Calculated properties

[GGA-PBEsol] BeCdHgS3 (space group Cm): atomic volume = 20.8 Å³ per atom
[PET-MAD-S 1.6+D3(BJ) (machine-learned potential)] Ca3SbBrCl2 (space group P4/mmm): atomic volume = 30.2 Å³ per atom
[GGA-PBEsol] ZrRuFeGe (space group F-43m): atomic volume = 14.1 Å³ per atom
[MACE-MPA-0 (machine-learned potential)] Ca2CO4 (space group Pnma): atomic volume = 12.6 Å³ per atom
[r²SCAN] HgS (space group Pm-3m): atomic volume = 20.4 Å³ per atom; vs expt.: HgS (F-43m): volume = 25.05 Å³/atom (diffraction)
[GGA-PBEsol] Ga2Al2PSb3 (space group P1), P1 configuration, 50% heteroatomic pairs: atomic volume = 26.5 Å³ per atom
[PET-OMat-S (machine-learned potential)] Ni2IrPtCu2Al2 (space group P-4m2): atomic volume = 12.9 Å³ per atom
[r²SCAN] HfTaO4 (space group P4/nmm), under 10 GPa: atomic volume = 10.1 Å³ per atom
[vdW-DF-C09] Sc4P3S (space group Cmmm), (100) plane strained biaxially by +1.6%: atomic volume = 18.4 Å³ per atom
[GGA-PBEsol] Sc5AsS4 (space group Immm): atomic volume = 17.6 Å³ per atom
[SevenNet-0 (machine-learned potential)] HfVMo2N4 (space group P3m1), (0001) plane strained biaxially by +0.5%: atomic volume = 10.4 Å³ per atom
[GGA-PBEsol] Rb3NiO2 (space group P42/mnm), alternating spin-up and spin-down (001) planes: atomic volume = 23.5 Å³ per atom
[MS0] BaNiS2O8 (space group R-3): atomic volume = 12.7 Å³ per atom
[PET-MAD-S 1.6+D3(BJ) (machine-learned potential)] BaSrNH (space group Cm), (010) plane strained biaxially by +1%: atomic volume = 21.2 Å³ per atom
[r²SCAN] La2PbSnO6 (space group R3): atomic volume = 16.2 Å³ per atom
[LDA] Cs2K2HgSb2 (space group R-3m): atomic volume = 44.5 Å³ per atom